{"formula": "Ga2AlInAs3Sb", "sg": "Cm", "xc": "DFT-LDA", "formation enthalpy [eV/atom]": -0.27}
{"formula": "CaFe₂Si₂", "sg": "#139", "case": "-2% uniaxial strain along [100]", "xc": "HSE12", "remark": "doubtful", "strain energy [meV/atom]": 2.785, "longitudinal stress in uniaxial tension (+) or compression (−) [GPa]": -2.517}
{"formula": "RbCO₃", "sg": "#167", "case": "-2.4% biaxial strain in the (11-20) plane", "xc": "r²SCAN+SOC", "strain energy [meV/atom]": 1.526, "half-trace of the in-plane stress tensor (compression negative) [GPa]": -0.517}
{"formula": "In₄SnO₈", "sg": "#12", "xc": "HSE", "computed bandgap [eV]": 2.73}
{"formula": "Al₂InB₂As₅", "sg": "#8", "xc": "PBEsol+D3(BJ)", "remark": "doubtful: it includes the strain energy of another functional's geometry", "energy of mixing ΔE_mix (reference states: Al₃B₂As₅ and In₃B₂As₅, both in space group Imm2) [meV/atom]": 4.227}
{"formula": "BaCdBO₃F", "sg": "#174", "case": "on the lattice of BaZnBO3F", "xc": "r²SCAN0", "computed direct gap Eg,dir [eV]": 6.485}
{"formula": "Li₂Na₂HfTe₄", "sg": "#21", "xc": "evGW0@r²SCAN", "computed bandgap [eV]": 4.87}
{"formula": "SrPdSb", "sg": "#194", "xc": "BEEF-vdW", "computed bandgap [eV]": 0.00}
{"formula": "ZrMoN", "sg": "#129", "case": "+0.5% uniaxial strain along [110]", "xc": "PET-OMat-S (machine-learned potential)", "strain energy [meV/atom]": 0.432, "longitudinal stress in uniaxial tension (+) or compression (−) [GPa]": 1.990}
{"formula": "Mg2ZrPt4Ge", "sg": "P4/mmm", "xc": "OFR2", "formation enthalpy [eV/atom]": -0.73}
{"formula": "Ca₂GaSi", "sg": "#38", "xc": "r²SCAN-L", "formation enthalpy [eV/atom]": -0.58}
{"formula": "Mg₂ScSn", "sg": "#123", "xc": "HSE", "electronic DOS in a window of about ±0.2 eV centered on the Fermi energy [states/eV per atom]": 0.292, "average electron speed at the Fermi level [10⁵ m/s]": 8.075}
{"formula": "Ge3Ga3Sb3SeS2", "sg": "P31m", "case": "+1% uniaxial strain along [11-20]", "xc": "rVV10", "cell volume per atom [A^3/atom]": 27.2}
{"formula": "Sc6CoIr3Sn2", "sg": "I4mm", "xc": "GGA-PBEsol", "cell volume per atom [A^3/atom]": 18.0}
{"formula": "Mg₂Bi₂S₄BrCl", "sg": "#8", "xc": "GGA-PBEsol", "cell volume per atom [A^3/atom]": 22.7}
{"formula": "ScTiCu", "sg": "#129", "xc": "PET-OMAD-S (machine-learned potential)", "c44 [GPa]": 57.63, "isotropic Poisson ratio (VRH)": 0.297, "speed of sound (longitudinal, polycrystalline) [km/s]": 5.368, "shear sound speed (polycrystalline) [km/s]": 2.886, "Debye temperature ΘD from the average sound velocity [K]": 374.5}
{"formula": "MnFeAl₂", "sg": "#123", "xc": "MACE-MPA-0 (machine-learned potential)", "formation enthalpy [eV/atom]": -0.32}
{"formula": "Ag₃Al", "sg": "#25", "case": "on the lattice of Ag3In", "xc": "GGA-PBEsol", "remark": "doubtful: the cells may differ in a second way, such as a distortion that only some of them made, so their differences needn't come from the stated change", "average electron speed at the Fermi level [10⁵ m/s]": 9.319, "direction-averaged Drude plasma frequency [eV]": 7.569, "orientationally averaged ρλ figure of merit [10⁻¹⁶ Ω m²]": 10.15}
{"formula": "CdTl₄P₄S", "sg": "#160", "case": "at 1 GPa", "xc": "HSE", "cell volume per atom [A^3/atom]": 26.6}
{"formula": "RuAg₄", "sg": "#166", "case": "on the lattice of RuPt4", "xc": "HISS", "computed bandgap [eV]": 0.00}
{"formula": "Ca₃SiO", "sg": "#74", "case": "-2% biaxial strain in the (001) plane", "xc": "HSE", "computed bandgap [eV]": 0.48, "experimental value": "unstrained Ca3SiO (Imma): band gap 0.87 eV (powder, diffuse reflectance)"}
{"formula": "In₃GaSe₄", "sg": "#63", "case": "on the lattice of In3GaTe4", "xc": "mBEEF", "computed direct gap Eg,dir [eV]": 1.321}
{"formula": "W₂MoS₄Se₂", "sg": "#187", "xc": "r²SCAN+D3(BJ)", "remark": "without LO-TO splitting", "maximum zone-center phonon frequency (no LO-TO splitting) [cm⁻¹]": 436}
{"formula": "Cu₂TiAs₂", "sg": "#164", "xc": "MACE-MPA-0 (machine-learned potential)", "softest optical mode frequency at q = 0 (negative if unstable) [cm⁻¹]": 80.04}
{"formula": "scandium dioxide", "sg": "#2", "case": "+3% uniaxial strain along [001]", "xc": "HSE", "electronic DOS in a window of about ±0.2 eV centered on the Fermi energy [states/eV per atom]": 0.131, "strain energy [meV/atom]": 3.006, "longitudinal stress in uniaxial tension (+) or compression (−) [GPa]": 2.581}
{"formula": "AlGa₃Se₄Te₂", "sg": "#8", "xc": "GW (G₀W₀@HSE06)", "computed direct gap Eg,dir [eV]": 2.308}
{"formula": "AlGaSe₃", "sg": "#9", "xc": "r²SCAN", "average nearest-neighbor distance around Ga (CN = 4) [Å]": 2.431, "average nearest-neighbor distance around Al (CN = 4) [Å]": 2.412}
{"formula": "CsRbK₂OI₂", "sg": "#107", "xc": "GGA-PBEsol", "arithmetic mean of the Voigt and Reuss shear moduli [GPa]": 5.78, "Young's modulus (Voigt–Reuss–Hill average) [GPa]": 15.11, "c11 [GPa]": 28.14, "c12 [GPa]": 10.49, "c13 [GPa]": 5.04}
{"formula": "Ti₄CN₂", "sg": "#119", "xc": "GGA-PBEsol", "cell volume per atom [A^3/atom]": 10.8}
{"formula": "SrTiSi₂O₇", "sg": "#63", "case": "+1.5% uniaxial strain along [001]", "xc": "MS1", "strain energy [meV/atom]": 2.137, "longitudinal stress in uniaxial tension (+) or compression (−) [GPa]": 3.887}
{"formula": "SrCaMgAsP", "sg": "#36", "xc": "DFT-LDA", "effective mass of electrons [m_e]": 0.32}
{"formula": "AlGa3TiO8", "sg": "Cm", "xc": "HSE", "computed direct gap Eg,dir [eV]": 4.290}